Within optB86b-vdW, KCN in Pmmn is found to have a volume of 22.1 Å³ per atom.
K2Mn(SO4)2·2H2O in P-1 was studied in optB88-vdW, where its theoretical band gap equals 2.52 eV.
calcite-type GaBO3 in R-3c (using the r²SCAN-relaxed structure) was studied in an optimally tuned hybrid with spin-orbit coupling, where its theoretical band gap equals 7.52 eV.
Within vdW-DF-cx, cubic perovskite RbCaF3 is found to have a volume of 17.7 Å³ per atom. As measured, it has a volume of 17.56 Å³/atom (diffraction).